Simulation summary

[r²SCAN+SOC] As₂Ta [P6₂22, No. 180]: V/N = 16.7 Å³ per atom
[AM05] zinc blende ClCu: computed E_g^dir = 0.617 eV; vs experiment: band gap 3.4 eV (4 K)
[GW (G₀W₀@PBE)] ordered MgZr₀.₅Ti₀.₅S₃ [R3, No. 146], uniaxial [112̄0] strain of -3%: computed E_g^dir = 2.341 eV
[PBEsol] Al₇Ni [I4/mmm, No. 139], biaxially strained by +2.4% in the (001) plane: lowest Γ-point phonon frequency excluding acoustic modes (imaginary reported as negative) = 54.95 cm^-1
[PW91] ordered Cd₀.₂₅Zn₀.₇₅Se₀.₂₅Te₀.₇₅ [P4/mmm, No. 123]: V/N = 24.4 Å³ per atom
[r2SCAN] ilmenite-type MnNiO₃, uniaxial [11̄00] strain of +1.5% (remark: not the ground state; doubtful): harmonic mean of the directional hole effective masses = 1.624 m_e
[PBEsol+U] V2AsPO8 [I-4]: maximum local spin moment = 1.877 μ_B
[SCAN] Hf₂Si₆Ti [C222, No. 21] (remark: doubtful: it includes the strain energy of another functional's geometry): enthalpy of formation = -0.45 eV/atom